Calculated properties

We ran DFT (LDA) on MnP-type NiSi and found that its atomic volume is 11.5 Å³/atom. Experimentally, it has a volume of 12.10 Å³/atom (diffraction).
When L12 Pt3Pd is calculated with DFT-PBEsol, the atomic volume is 14.9 Å³/atom.
When PtSeTe (space group P3m1, trigonal) is calculated with PET-OMat-S (machine-learned potential), the atomic volume is 23.5 Å³/atom.
We ran GFN1-xTB (tight binding) on PbSi4C5 (space group R3m) and found that its atomic volume is 12.3 Å³/atom.